{"compound": "monoclinic Co3P4", "space_group": "P21/m", "method": "the learned potential PET-OMATPES, at its own relaxed structure and not DFT's", "volume in a learned potential, at its own relaxed structure [Å³ per atom]": 12.47, "formation energy in a learned potential, at its own relaxed structures [eV per atom]": -0.395, "energy above rivals in a learned potential, at its own relaxed structures [meV per atom]": 123}
{"compound": "monoclinic GeWO5", "space_group": "P21/c", "method": "the learned potential PET-MAD, at its own relaxed structure and not DFT's", "volume in a learned potential, at its own relaxed structure [Å³ per atom]": 10.50, "formation energy in a learned potential, at its own relaxed structures [eV per atom]": -2.033, "energy above rivals in a learned potential, at its own relaxed structures [meV per atom]": 67}
{"compound": "orthorhombic CaInN", "space_group": "Cmcm", "method": "the learned potential PET-MAD, at its own relaxed structure and not DFT's", "volume in a learned potential, at its own relaxed structure [Å³ per atom]": 17.96, "formation energy in a learned potential, at its own relaxed structures [eV per atom]": -0.741, "energy above rivals in a learned potential, at its own relaxed structures [meV per atom]": -57}
{"compound": "monoclinic W2O5", "space_group": "P2/m", "method": "the learned potential PET-MAD, at its own relaxed structure and not DFT's", "volume in a learned potential, at its own relaxed structure [Å³ per atom]": 12.87, "formation energy in a learned potential, at its own relaxed structures [eV per atom]": -2.183, "energy above rivals in a learned potential, at its own relaxed structures [meV per atom]": 72, "experiment": "W2O5 (phase not stated): formation enthalpy = -337.9 kcal/mol (298 K)"}
{"compound": "monoclinic Cu2TiSe3", "space_group": "C2/m", "method": "the learned potential PET-MAD, at its own relaxed structure and not DFT's", "volume in a learned potential, at its own relaxed structure [Å³ per atom]": 21.17, "formation energy in a learned potential, at its own relaxed structures [eV per atom]": -0.759, "energy above rivals in a learned potential, at its own relaxed structures [meV per atom]": 14}
{"compound": "Gd3GaO6", "space_group": "C2/m", "method": "the learned potential PET-OMATPES, at its own relaxed structure and not DFT's", "volume in a learned potential, at its own relaxed structure [Å³ per atom]": 15.59, "formation energy in a learned potential, at its own relaxed structures [eV per atom]": -3.186, "energy above rivals in a learned potential, at its own relaxed structures [meV per atom]": 168, "experiment": "Gd3GaO6 (Cmc21): volume = 13.89 Å³/atom (diffraction)"}
{"compound": "rhombohedral Ge2NbO6", "space_group": "R3c", "method": "the learned potential PET-MAD, at its own relaxed structure and not DFT's", "volume in a learned potential, at its own relaxed structure [Å³ per atom]": 15.59, "formation energy in a learned potential, at its own relaxed structures [eV per atom]": -2.087, "energy above rivals in a learned potential, at its own relaxed structures [meV per atom]": 94}
{"compound": "orthorhombic Mn4AlSi3", "space_group": "Cmcm", "method": "the learned potential PET-OMATPES, at its own relaxed structure and not DFT's", "volume in a learned potential, at its own relaxed structure [Å³ per atom]": 12.53, "formation energy in a learned potential, at its own relaxed structures [eV per atom]": -0.347, "energy above rivals in a learned potential, at its own relaxed structures [meV per atom]": 61}
{"compound": "cubic RuO4", "space_group": "I-43m", "method": "the learned potential PET-MAD, at its own relaxed structure and not DFT's", "volume in a learned potential, at its own relaxed structure [Å³ per atom]": 17.63, "formation energy in a learned potential, at its own relaxed structures [eV per atom]": -0.643, "energy above rivals in a learned potential, at its own relaxed structures [meV per atom]": 77, "experiment": "RuO4 (phase not stated): formation enthalpy = -0.496 eV/atom"}
{"compound": "triclinic BaRh2Ge2As4", "space_group": "P-1", "method": "the learned potential PET-MAD, at its own relaxed structure and not DFT's", "volume in a learned potential, at its own relaxed structure [Å³ per atom]": 21.31, "formation energy in a learned potential, at its own relaxed structures [eV per atom]": -0.467, "energy above rivals in a learned potential, at its own relaxed structures [meV per atom]": 193}
{"compound": "triclinic SrIn2GeO6", "space_group": "P-1", "method": "the learned potential PET-MAD, at its own relaxed structure and not DFT's", "volume in a learned potential, at its own relaxed structure [Å³ per atom]": 14.44, "formation energy in a learned potential, at its own relaxed structures [eV per atom]": -2.110, "energy above rivals in a learned potential, at its own relaxed structures [meV per atom]": 102}
{"compound": "monoclinic Mo22Ge17", "space_group": "P2/m", "method": "the learned potential PET-MAD, at its own relaxed structure and not DFT's", "volume in a learned potential, at its own relaxed structure [Å³ per atom]": 15.48, "formation energy in a learned potential, at its own relaxed structures [eV per atom]": 0.013, "energy above rivals in a learned potential, at its own relaxed structures [meV per atom]": 159}
{"compound": "trigonal Al71P8", "space_group": "P3", "method": "the learned potential PET-MAD, at its own relaxed structure and not DFT's", "volume in a learned potential, at its own relaxed structure [Å³ per atom]": 17.00, "formation energy in a learned potential, at its own relaxed structures [eV per atom]": -0.068, "energy above rivals in a learned potential, at its own relaxed structures [meV per atom]": 81}
{"compound": "triclinic Hf4Nb5Si9", "space_group": "P-1", "method": "the learned potential PET-MAD, at its own relaxed structure and not DFT's", "volume in a learned potential, at its own relaxed structure [Å³ per atom]": 16.18, "formation energy in a learned potential, at its own relaxed structures [eV per atom]": -0.697, "energy above rivals in a learned potential, at its own relaxed structures [meV per atom]": 104}
{"compound": "monoclinic MgW2P6", "space_group": "Pm", "method": "the learned potential PET-MAD, at its own relaxed structure and not DFT's", "volume in a learned potential, at its own relaxed structure [Å³ per atom]": 17.26, "formation energy in a learned potential, at its own relaxed structures [eV per atom]": -0.311, "energy above rivals in a learned potential, at its own relaxed structures [meV per atom]": 132}
{"compound": "Ga14B11", "space_group": "P1", "method": "the learned potential PET-MAD, at its own relaxed structure and not DFT's", "volume in a learned potential, at its own relaxed structure [Å³ per atom]": 13.91, "formation energy in a learned potential, at its own relaxed structures [eV per atom]": 0.203, "energy above rivals in a learned potential, at its own relaxed structures [meV per atom]": 203}
{"compound": "orthorhombic Co2Si3", "space_group": "Pcca", "method": "the learned potential PET-OMATPES, at its own relaxed structure and not DFT's", "volume in a learned potential, at its own relaxed structure [Å³ per atom]": 11.77, "formation energy in a learned potential, at its own relaxed structures [eV per atom]": -0.202, "energy above rivals in a learned potential, at its own relaxed structures [meV per atom]": 241}
{"compound": "triclinic Sr3RuSb3", "space_group": "P-1", "method": "the learned potential PET-MAD, at its own relaxed structure and not DFT's", "volume in a learned potential, at its own relaxed structure [Å³ per atom]": 31.89, "formation energy in a learned potential, at its own relaxed structures [eV per atom]": -0.916, "energy above rivals in a learned potential, at its own relaxed structures [meV per atom]": 93}
{"compound": "trigonal ZnAl2GeSe6", "space_group": "P-3m1", "method": "the learned potential PET-MAD, at its own relaxed structure and not DFT's", "volume in a learned potential, at its own relaxed structure [Å³ per atom]": 23.97, "formation energy in a learned potential, at its own relaxed structures [eV per atom]": -0.653, "energy above rivals in a learned potential, at its own relaxed structures [meV per atom]": 143}
{"compound": "orthorhombic Sr3P2", "space_group": "Pnma", "method": "the learned potential PET-MAD, at its own relaxed structure and not DFT's", "volume in a learned potential, at its own relaxed structure [Å³ per atom]": 33.16, "formation energy in a learned potential, at its own relaxed structures [eV per atom]": -1.232, "energy above rivals in a learned potential, at its own relaxed structures [meV per atom]": 56, "experiment": "Sr3P2 (phase not stated): formation enthalpy = -152 kcal/mol (298 K)"}
{"compound": "orthorhombic Ti3B2", "space_group": "Pnma", "method": "the learned potential PET-MAD, at its own relaxed structure and not DFT's", "volume in a learned potential, at its own relaxed structure [Å³ per atom]": 12.52, "formation energy in a learned potential, at its own relaxed structures [eV per atom]": -0.590, "energy above rivals in a learned potential, at its own relaxed structures [meV per atom]": 148}
{"compound": "Ca2C3", "space_group": "C2/m", "method": "the learned potential PET-MAD, at its own relaxed structure and not DFT's", "volume in a learned potential, at its own relaxed structure [Å³ per atom]": 14.60, "formation energy in a learned potential, at its own relaxed structures [eV per atom]": -0.277, "energy above rivals in a learned potential, at its own relaxed structures [meV per atom]": -137}
{"compound": "monoclinic PtTaTe4", "space_group": "Pm", "method": "the learned potential PET-MAD, at its own relaxed structure and not DFT's", "volume in a learned potential, at its own relaxed structure [Å³ per atom]": 29.00, "formation energy in a learned potential, at its own relaxed structures [eV per atom]": -0.387, "energy above rivals in a learned potential, at its own relaxed structures [meV per atom]": 57}
{"compound": "monoclinic Ba2CuBO5", "space_group": "C2/m", "method": "the learned potential PET-MAD, at its own relaxed structure and not DFT's", "volume in a learned potential, at its own relaxed structure [Å³ per atom]": 15.23, "formation energy in a learned potential, at its own relaxed structures [eV per atom]": -2.249, "energy above rivals in a learned potential, at its own relaxed structures [meV per atom]": 186}